Calculated properties

[DFT (r2SCAN)] InAl4P2As3 (space group Imm2), Mg substituting for Al (site 1 of 4), 1 in 12: lattice constant a = 4.002 Å, lattice constant b = 4.026 Å, lattice constant c = 28.73 Å, mean distance from the doped site to its 4 nearest neighbours = 2.545 Å, change in volume per atom = 1.060 %
[DFT (LDA)] SnSb2Te4 (space group No. 166), Cd-on-Sn substitution, 1-in-4 replacement: theoretical widest gap near the Fermi level = 0.206 eV, theoretical gap between filled and empty levels = 0.206 eV
[DFT (PBEsol)] BaHAt (100) (space group No. 129), 14.2 Å thick film: theoretical band gap = 2.67 eV
[PBEsol+DMFT] Ni3Zn2O8 (space group No. 12): largest lasting moment of a d shell in the paramagnet = 0.030 μB, largest instantaneous moment of a d shell = 1.191 μB
[DFT (PBEsol)] CdIn5Al2Sb8 (space group P-4), middle pair (remark: doubtful): interaction energy of the pair (negative for attraction) = 0.131 eV
[DFT (r2SCAN)] ScAg8Zn2, film with its surfaces parallel to the (110) planes, thickness ≈ 8 Å, indices referred to the ordered cell, Cu substituted for the outermost Ag: work function = 4.39 eV
[DFT (PBEsol)] Sc8C2BiPb3 (space group No. 38) (remark: doubtful: it relaxed to a cell whose proportions differ from the given one's by over 8%): volume = 21.1 Å³/atom
[DFT (r2SCAN)] Ag2ZnIn (space group I4/mmm), (100) surface, 4.1 Å film: surface energy = 0.78 J/m2
[DFT (PBEsol)] D022 NbAl3, Sc-on-Al substitution (site 2 of 2), 1-in-27 replacement: substitution energy = 1.12 eV
[DFT (PBEsol)] LiTiSi2O6 clinopyroxene (001) (space group No. 15), 7.4 Å thick film (remark: doubtful): electron affinity = 5.01 eV
[HISS] Mg4Al7Ge (space group No. 5), intermediate pair: density of states within about 0.4 eV of the Fermi level = 0.365 states/eV per atom
[hybrid DFT (HSE06)] Rb4K8SbAsBi2 (space group No. 44): volume = 45.6 Å³/atom
[PBEsol+DMFT] AgCuTl2Cl6 (space group No. 139): largest lasting moment of a d shell in the paramagnet = 0.010 μB, largest instantaneous moment of a d shell = 0.316 μB, mass enhancement of the quasiparticles = 1.001
[DFT (PBEsol)] WTlOBr4 (space group No. 12), neutral Br vacancy (site 1 of 2), 28-atom supercell: density of states within about 0.4 eV of the Fermi level = 0.588 states/eV per atom
[PET-OMat-S (machine-learned potential)] Mn3CrCo4Ge4 (space group No. 12): formation energy = -0.18 eV/atom
[HSE06+D3] SiP (space group R-3m), sheet, 1 layer: theoretical smallest direct gap = 3.186 eV [experimental value: bulk SiP (Cmc21): band gap = 1.71 eV]
[hybrid DFT (HSE06)] CsAgRuBrCl5 (space group P1) (remark: doubtful: the cells may be in different spin or electronic states, so their differences needn't come from the stated change): theoretical band gap = 1.18 eV
[DFT (r2SCAN)] SrAuAg2 (space group No. 160), Mg-on-Ag substitution (10-fold site), 1-in-16 replacement: density of states within about 0.4 eV of the Fermi level = 0.317 states/eV per atom
[MS-PBEl] SrMg8Zn4 (space group No. 12), neutral Mg vacancy (12-fold site), 26-atom host supercell, chemical potentials taken from the elemental phases (remark: doubtful: it includes the strain energy of another functional's geometry): formation energy = 1.03 eV
[DFT (r2SCAN)] SrPd (space group No. 11): volume = 27.3 Å³/atom
[PET-OMAD-S+D3(BJ) (machine-learned potential)] Ga8Te3Se5 (space group No. 8) (remark: without LO-TO splitting): highest zone-center phonon = 298 cm-1
[r2SCAN+SOC] Y5S6 (space group C2/m): density of states within about 0.4 eV of the Fermi level = 0.349 states/eV per atom
[hybrid DFT (HSE06)] InGaAl4As6 (space group P3m1), neutral As-on-In antisite, 48-atom cell: theoretical widest gap near the Fermi level = 0.839 eV, theoretical gap between filled and empty levels = 0.839 eV
[PBEsol+DMFT] Ni3ZnN (space group No. 221), B-on-N substitution, 1-in-8 replacement: largest lasting moment of a d shell in the paramagnet = 0.089 μB, largest instantaneous moment of a d shell = 1.019 μB